crystal, symmetry, system, functional, result, experiment
tetragonal SrCdF4, No. 88, -, vdW-DF2, formation enthalpy -3.3 eV/atom, -
cubic AlSb, No. 216, "biaxial ε_∥ = +1.5%, (110) plane", r²SCAN, volume per atom 30 Å3/atom, unstrained AlSb (F-43m): volume = 28.86 Å³/atom (diffraction)
hexagonal delafossite ScCuO2, -, "ε_[0001] = -2%, uniaxial", GGA-PBEsol, softest optical mode frequency at q = 0 (negative if unstable) 38.29 1/cm; average electronic part of the relative permittivity 6.099; static refractive index n(0) averaged over directions 2.470; extraordinary minus ordinary refractive index -0.180, -
cubic BaCa3Te4, No. 221, -, MACE-MPA-0 (machine-learned potential), volume per atom 36 Å3/atom, -
tetragonal HgMg4S5, No. 119, -, HSE, theoretical minimum vertical band gap 2.925 eV; m_h* (harmonic average over directions) 0.833 mₑ; modulus of rigidity (Hill average) 20.16 GPa; Hill-averaged Young's modulus 54.33 GPa; elastic modulus C11 93.63 GPa; elastic modulus C12 34.25 GPa, -
rhombohedral Ba2LaTaSe6, No. 148, -, r²SCAN, volume per atom 31 Å3/atom, -
orthorhombic MnFeB2, No. 38, "biaxial ε_∥ = +3%, (001) plane", r²SCAN, volume per atom 9 Å3/atom, -
monoclinic ScHfGe4, No. 6, -, optB88-vdW, volume per atom 19 Å3/atom, -
orthorhombic HfZr2NbN4, No. 25, -, PET-OMat-S (machine-learned potential), formation enthalpy -1.6 eV/atom, -
rhombohedral GaAlN2, No. 160, "(0001) in-plane biaxial strain of +3.6%, no out-of-plane cell relaxation", HSE, theoretical energy band gap 3.4 eV, -
rhombohedral MgRh5, No. 155, P = 6 GPa, HSE, density of states N(E) averaged over approximately E_F ± 0.2 eV 0.894 states/eV per atom, -
tetragonal LaPtGe3, No. 107, "ε_[001] = +3%, uniaxial", r²SCAN, a 4.498 Å; length of lattice vector c 10.15 Å; crystallographic density D_x 8.923 g/cm^3; mean nearest-neighbor separation 2.653 Å; minimum first-shell distance around Ge 2.490 Å; maximum first-shell Ge–neighbour separation r_max 2.698 Å, -
La2PdZnAs2O2, P-4m2, -, r²SCAN, softest optical mode frequency at q = 0 (negative if unstable) 55.45 1/cm, -
monoclinic KRb3AuICl2, No. 6, -, vdW-DF-cx, volume per atom 39 Å3/atom, -
cubic LiTiRhPb, No. 216, -, r²SCAN, ε(0) 35, -
cubic ZnTe, -, [110]–[001] shear strain: +0.75%, GGA-PBEsol, softest optical mode frequency at q = 0 (negative if unstable) 181.4 1/cm; average lattice thermal conductivity at 300 K 23.04 W/(m·K); average lattice thermal conductivity of the isotopically pure crystal at 300 K 24.37 W/(m·K), "unstrained ZnTe (cubic, F-43m): thermal conductivity = 0.18 W/(cm K) (300 K)"